DFT results

Mg$_{3}$Zn$_{5}$S$_{6}$Se$_{2}$ in P3m1, no. 156 by vdW-DF-cx => calculated E$_{g}$^dir 1.893 eV
BaP$_{2}$O$_{4}$H$_{4}$ in Ccce, no. 68, +1% uniaxial strain along [001] by evGW0@r2SCAN => calculated E$_{g}$^dir 8.155 eV
Zn2SiO4 in I-42d, -1% uniaxial strain along [001] by HSE06@PBE => calculated E$_{g}$^dir 4.758 eV [measured: unstrained Zn2SiO4 (willemite, R-3): band gap 5.4 eV]
LuOF in R-3m, on the lattice of DyOF by HISS => calculated E$_{g}$^dir 7.543 eV
TiMnIrGe in F-43m by MS2 => calculated E$_{g}$^dir 1.120 eV
C$_{4}$H$_{4}$Cl$_{2}$HgN$_{2}$O in P2$_{1}$/c, no. 14, at 1.5 GPa by r2SCAN+rVV10 => calculated E$_{g}$^dir 3.350 eV
Ti$_{4}$Rh$_{4}$Sb$_{3}$As in P-43m, no. 215 by M06-SX => calculated E$_{g}$^dir 1.663 eV
CdZn$_{5}$S$_{6}$ in R3, no. 146, +4.5% uniaxial strain along [11-20] by HSE06 => calculated E$_{g}$^dir 2.907 eV, elastic strain energy 10.48 meV atom⁻¹, σ (uniaxial, tension positive) 3.786 GPa
K$_{3}$SeO$_{4}$F in I4/mcm, no. 140 by PBE0@PBE => calculated E$_{g}$^dir 7.071 eV
RbLuTe$_{2}$ in P6$_{3}$/mmc, no. 194 by HSE06 => calculated E$_{g}$^dir 2.968 eV, VRH shear modulus G 18.00 GPa, aggregate Young's modulus Y (VRH) 44.88 GPa, elastic stiffness constant C$_{11}$ 54.52 GPa, elastic stiffness constant C$_{12}$ 18.35 GPa, elastic stiffness constant C$_{13}$ 16.74 GPa
SbAs$_{5}$S$_{3}$Se$_{6}$ in Cm, no. 8, -1.5% uniaxial strain along [100] by LMBJ => calculated E$_{g}$^dir 0.795 eV
PbBeZn$_{2}$S$_{4}$ in P3m1, no. 156, on the lattice of PbBeZn2Se4 by r2SCANh => calculated E$_{g}$^dir 1.787 eV
C$_{2}$H$_{6}$Te$_{2}$ in P2$_{1}$2$_{1}$2$_{1}$, no. 19 by HSE06+D3(BJ) => calculated E$_{g}$^dir 3.133 eV, orientationally averaged effective hole mass (harmonic average) 1.081 m_e
PbSiP$_{2}$ in I-42d, no. 122 by HSE06 => calculated E$_{g}$^dir 0.799 eV
SrCaPb$_{4}$O$_{10}$ in P1, no. 1 by HSE06 => calculated E$_{g}$^dir 1.708 eV
Tl$_{6}$WO$_{12}$ in R-3, no. 148, +4.5% shear strain between [11-20] and [0001] by PBEsol => calculated E$_{g}$^dir 0.227 eV
SrI2 in P63/mmc by HSE06 => calculated E$_{g}$^dir 3.042 eV
TlNaZn$_{3}$O$_{4}$ in Cm, no. 8 by EV93 => calculated E$_{g}$^dir 2.273 eV
PbMgSe$_{2}$ in Pmmn, no. 59, +1.5% shear strain between [010] and [100] by HSE12s => calculated E$_{g}$^dir 1.923 eV
Li$_{3}$Hg$_{2}$In$_{3}$Se$_{8}$ in P-4, no. 81 by PBEsol => calculated E$_{g}$^dir 0.895 eV
C$_{4}$Cl$_{3}$CoO$_{4}$Si in R3, no. 146, -0.75% uniaxial strain along [11-20] by HSE06+D3 => calculated E$_{g}$^dir 5.435 eV, elastic strain energy 0.038 meV atom⁻¹, σ (uniaxial, tension positive) -0.024 GPa
La$_{2}$Te$_{2}$S in R-3m, no. 166 by rev-vdW-DF2 => calculated E$_{g}$^dir 1.044 eV
Co$_{8}$P$_{8}$Te$_{5}$Se$_{3}$ in P1, no. 1, -1% biaxial strain in the (001) plane by PBEsol => calculated E$_{g}$^dir 0.503 eV
B1 AlN, +1.5% uniaxial strain along [001] by HSE06 => calculated E$_{g}$^dir 7.145 eV, orientationally averaged effective hole mass (harmonic average) 0.577 m_e, elastic strain energy 2.003 meV atom⁻¹, σ (uniaxial, tension positive) 5.154 GPa [measured: AlN (F-43m): smallest direct gap 5.93 eV (film, spectroscopic ellipsometry)]
ScBiO$_{3}$ in Cc, no. 9, at 2.5 GPa by AM05 => calculated E$_{g}$^dir 2.749 eV
TlGaTe$_{2}$ in Ama2, no. 40, on the lattice of CsGaTe2 by HSEsol => calculated E$_{g}$^dir 1.456 eV
LaAu$_{2}$InO$_{4}$ in C2/m, no. 12 by DSH => calculated E$_{g}$^dir 3.038 eV
Ga$_{2}$Al$_{2}$NAs$_{3}$ in P-4m2, no. 115, on the lattice of In2Al2NAs3 by TM => calculated E$_{g}$^dir 0.256 eV
HfSn$_{2}$PtS$_{8}$ in P3m1, no. 156, +1.2% biaxial strain in the (0001) plane by B1WC => calculated E$_{g}$^dir 2.314 eV, median photon energy of the optical transitions 5.537 eV
RaSiCl6 in R-3 by M05 => calculated E$_{g}$^dir 5.362 eV
Rb$_{2}$Al$_{2}$BiAsH$_{2}$ in Pm, no. 6, -2.4% uniaxial strain along [010] by PBEsol => calculated E$_{g}$^dir 1.211 eV
BaAgN in C2/c, no. 15, +2.4% uniaxial strain along [010] by HSE06 => calculated E$_{g}$^dir 1.259 eV